Simulation summary

When BPO4 (P3121) is measured, the volume is 9.48 Å³/atom (diffraction). boron phosphate (BPO4) (C222_1) was studied in DFT-PBE, where its cell volume per atom equals 10.8 Å³/atom. MnAs8Te (Pc) was studied in DFT-r2SCAN, where its cell volume per atom equals 25.6 Å³/atom. Within r2SCAN+U, CsFePdF6 (Pmmm) is found to have a cell volume per atom of 16.1 Å³/atom. Ba2EuWO6 (Fm-3m) was studied in DFT-r2SCAN, where its cell volume per atom equals 15.6 Å³/atom. NaAg2SbS3 (Cc) was studied in r2SCAN+rVV10, where its cell volume per atom equals 23.1 Å³/atom. Sr2CrRuO6 (R-3) was studied in DFT-PBE, where its cell volume per atom equals 11.9 Å³/atom. UNbB4 (Pbam) was studied in DFT-r2SCAN, where its cell volume per atom equals 11.1 Å³/atom. As measured, KZnSb (P63/mmc) has a volume of 31.24 Å³/atom (diffraction). KZnSb (P-6m2) was studied in DFT-HSE06, where its cell volume per atom equals 32.1 Å³/atom. Within vdW-DF-cx, BiTeBr (P3m1) is found to have a cell volume per atom of 34.3 Å³/atom. Within DFT-r2SCAN, RhZn2 (Cmcm) is found to have a cell volume per atom of 13.4 Å³/atom. MgIrBe (Pnma) was studied in DFT-PBE, where its cell volume per atom equals 13.8 Å³/atom. Experimentally, Y2MoO6 (C2/c) has a volume of 12.70 Å³/atom (diffraction). Y2MoO6 (C2/m) was studied in DFT-r2SCAN, where its cell volume per atom equals 13.0 Å³/atom. Within DFT-r2SCAN, CrNbVO6 (Cm) is found to have a cell volume per atom of 10.5 Å³/atom. Within DFT-r2SCAN, Ba2NiNbO6 (R-3m) is found to have a cell volume per atom of 13.9 Å³/atom. Within r2SCAN+rVV10, PtGaSe3 (P3m1) is found to have a cell volume per atom of 22.9 Å³/atom. Ba2N2(CN2) (P2/c) was studied in r2SCANh, where its cell volume per atom equals 19.5 Å³/atom. Within DFT-r2SCAN, LiNi3H4 (Pm-3m) is found to have a cell volume per atom of 6.2 Å³/atom. Within r2SCAN+rVV10, KLiMg2As2 (P4/nmm) is found to have a cell volume per atom of 23.0 Å³/atom. CePrAl2O6 (R32) was studied in DFT-PBE, where its cell volume per atom equals 11.0 Å³/atom. Co2AsS3 (P2_1) was studied in DFT-r2SCAN, where its cell volume per atom equals 14.2 Å³/atom. Within rev-vdW-DF2, HfTaC (P3m1) is found to have a cell volume per atom of 14.8 Å³/atom. Within DFT-r2SCAN, NaCa2Cd (Fm-3m) is found to have a cell volume per atom of 31.6 Å³/atom. LiCuGe (Cmcm) was studied in DFT-r2SCAN, where its cell volume per atom equals 14.2 Å³/atom. ZrAsTe (Immm) was studied in r2SCAN+rVV10, where its cell volume per atom equals 23.7 Å³/atom.